First-principles data

rVV10 predicts that Mo₃S₄Te₂ [Cm] has a direction-averaged hole mass m_h (harmonic mean) of 0.982 m_e, a polycrystalline shear modulus in the Voigt-Reuss-Hill approximation of 31.03 GPa, a VRH-averaged elastic modulus E of 77.26 GPa and a Poisson's ratio from the Hill-averaged bulk and shear moduli of 0.245.

HSEsol predicts that the (010) surface of Ag2GeS3 [Cc] (12.1 Å film) has a calculated band gap of 1.99 eV. In the lab, bulk Ag2GeS3 (Cmc21) shows a band gap of 1.98 eV (optical absorption edge).